First-principles data

formula; symmetry; system; experiment; functional; remark; calculated band gap E_g [eV]
InBP2; R3m; +2.4% uniaxial strain along [1-100], other dimensions held; -; HSE; -; 0.65
In₃AlP₃As; Amm2; +2.4% biaxial strain in the (010) plane; -; r²SCAN+D3(BJ)-ATM; -; 1.03
PdCuAsO; P4/nmm; -; -; MS-PBEl; -; 0.00
RbYO₂; P6₃/mmc; on the lattice of CsYO2; -; LAK; -; 3.81
CsRbSrS₂O₈; R3m; on the lattice of CsRbSrSe2O8; -; HISS; -; 8.08
Y₂RhAuAl₄; Amm2; -; -; HSE; -; 0.00
CoMn3Ni4; P4/mmm; -; -; PBEsol+DMFT; not the ground state; 0.00
Rb₂TeO₃; P321; -1.5% biaxial strain in the (0001) plane; -; HISS; -; 5.33
FrInO₂; I4̄2d; -; -; r²SCAN+D3(BJ)-ATM; -; 2.24
MgVO3; Cmcm; -; -; GW (G₀W₀@r²SCAN); -; 3.78
SiP; R3m; +3% uniaxial strain along [1-100], other dimensions held; unstrained SiP (Cmc21): band gap = 1.71 eV; HSE06+D3(BJ); -; 0.60
AsTeS2; P1; -; -; evGW@r²SCAN; -; 1.44
Mg3InSc4Ni2; Amm2; -; -; HSE12s; -; 0.00
Bi₃Sb₂S; P3̄m1; -; -; GGA-PBEsol; -; 0.00
Sc₂ZnSnO₆; R3; -; -; GW (G₀W₀@r²SCAN); -; 5.13
HfAuIn; F4̄3m; -; -; GGA-PBEsol; -; 0.37
VTaCN; P31m; -; -; HSEsol; -; 0.00
Sb₂SiO₅; Cmc2₁; -; -; CAM-B3LYP; -; 6.76
Sr2AuP; Fm-3m; -; -; SOGGA11; -; 0.61
GeAs₂Te₄; R3̄m; -; -; HSE; -; 0.47
RbLiSnCl₆; P312; at 1 GPa; -; HSE; -; 4.46
ordered Ga₀.₅Al₀.₅N; R3̄m; at 3 GPa; -; TPSSh; -; 3.49
Sr₂Ti₂SnO₈; C2/m; -; -; GW (G₀W₀@PBEsol); -; 5.19
CdSiF₆; R3̄; +2% biaxial strain in the (10-10) plane; -; DD-PBE0; -; 11.47